compound & symmetry & functional & result & observed \\
\hline
monoclinic AuPdBa5 & No. 15 & r²SCAN & nearest-neighbour Ba–Pd distance 3.02 angstrom; nearest-neighbour Ba–Au distance 3.16 angstrom & - \\
InGa3Se4 & P63mc & r2SCAN+rVV10 & 5s-projected electron count per In site in the occupied bands 1.1; occupied In 5s band centre relative to the VBM -5.84 eV; 5p-projected electron count per In site in the occupied bands 1.7; 4s-projected electron count per Ga site in the occupied bands 1.1; occupied Ga 4s band centre relative to the VBM -6.79 eV; 4p-projected electron count per Ga site in the occupied bands 1.8 & - \\
tetragonal KPN2 & No. 122 & r²SCAN & bulk/shear modulus ratio 2.27; speed of sound (longitudinal) 8.53 km s⁻¹; sound velocity vT (shear mode) 4.49 km s⁻¹; vm 5.02 km s⁻¹; Debye temperature 646 K; lower limit of lattice thermal conductivity 1.8 W/(m·K) & - \\
tetragonal Co2CrTi3 & No. 123 & r²SCAN & volume per atom 13.6 A^3/atom & - \\
monoclinic RuFeV2As2 & No. 6 & r2SCAN shifted to the HSE06 gap & long-wavelength refractive index 4.51; ε∞ 20.4; refractive index n (λ = 589 nm) 6.88; Δn (long-wavelength limit) 0.044; birefringence at a wavelength of 589 nm 0.234; absorption threshold for vertical transitions at α = 1 μm⁻¹ 1.88 eV & - \\
tetragonal Zn2Cu4La & No. 139 & r²SCAN & heat of formation -0.20 eV/atom & - \\
orthorhombic Ir6Zr5Mg & No. 71 & r²SCAN & hyperbolic spectral bandwidth Δ(ħω) 0.00 eV; mean interband ε″ (800–2500 nm) 33 & - \\
monoclinic C3H5NO & No. 14 & r2SCAN+rVV10 & volume per atom 9.3 A^3/atom & volume = 8.79 Å³/atom (293 K, diffraction) \\